Computed values

Q: What does PET-MAD-S 1.6 (machine-learned potential) give for Mg3Bi2 (space group P-3m1) (on the lattice of Mg3Sb2) (remark: without LO-TO splitting)?
A: The maximum zone-center phonon frequency (no LO-TO splitting) is 255 cm-1.

Q: What does r²SCAN give for AuCu3-type Sn3Th (under biaxial strain of -2% in the (001) plane)?
A: The mass per unit volume is 9.229 g/cc, the mean distance to the closest neighbouring atom is 3.287 Å, the shortest Th–neighbor distance in the first coordination shell is 3.287 Å, the longest center-to-vertex distance in the Th coordination polyhedron is 3.376 Å and the strain perpendicular to the (001) plane is 3.286 %.
In the lab, unstrained Sn3Th (L12, Pm-3m) shows a density of 9.3 g/cm³ (298 K, X-ray powder diffraction).

Task: estimate the SevenNet-l3i5 (machine-learned potential) result for ScGa3N4 (space group Pm-3m) (+1% biaxial strain in the (110) plane).
Answer: minimum optical phonon frequency ω_min at the Γ point (imaginary modes negative) -114.7 cm-1

Task: estimate the PBEsol result for Co3GePdSi3 (space group No. 146).
Answer: electronic density of states near the Fermi level (within about 0.2 eV) 0.442 states/eV per atom

Q: What does PBEsol give for B1 lithium chloride?
A: The mean atomic volume is 16 Å³ per atom.
Experimentally, LiCl (Fm-3m) has a volume of 17.00 Å³/atom (diffraction).

Task: estimate the rev-vdW-DF2 result for B2N3Sc (space group No. 42) (lattice parameters set to AlB2N3 values).
Answer: electronic density of states near the Fermi level (within about 0.2 eV) 0.201 states/eV per atom

Task: estimate the EAM (force field) result for Co2NiPt (space group No. 139) (remark: without LO-TO splitting).
Answer: maximum zone-center phonon frequency (no LO-TO splitting) 280 cm-1

Task: estimate the PBEsol result for C2VW (space group No. 25).
Answer: electronic density of states near the Fermi level (within about 0.2 eV) 0.733 states/eV per atom and mean magnitude of the group velocity on the Fermi surface 3.044 10⁵ m/s

Q: What does optB88-vdW give for MoSe8W3 (space group No. 25)?
A: The calculated electronic band gap is 1.0 eV.

Q: What does LDA give for Se3Te (space group No. 123) (remark: doubtful)?
A: The electronic density of states near the Fermi level (within about 0.2 eV) is 0.489 states/eV per atom.

Task: estimate the PBE result for YSc2In3N6 (space group Cm) (+2.4% biaxial strain in the (001) plane, other dimensions held).
Answer: mean distance to the closest neighbouring atom 2.319 Å, shortest In–neighbor distance in the first coordination shell 2.322 Å and longest center-to-vertex distance in the In coordination polyhedron 2.463 Å

Task: estimate the MEAM (force field) result for hcp Y (space group P63/mmc) (+1.5% uniaxial strain along [11-20]) (remark: without LO-TO splitting).
Answer: maximum zone-center phonon frequency (no LO-TO splitting) 138 cm-1